First-principles data

According to PBE+D3, InP (+2.4% strain applied along the [110] axis) has a theoretical smallest direct gap of 0.514 eV. In experiments on unstrained InP (zincblende, F-43m), the band gap is 1.34 eV (300 K, direct). At the PBEsol level, alpha-GeTe (space group R3m) (+0.8% biaxial strain parallel to (0001)) shows a volume of 26.4 Å³/atom. As measured, unstrained GeTe (Fm-3m) has a volume of 26.81 Å³/atom (diffraction).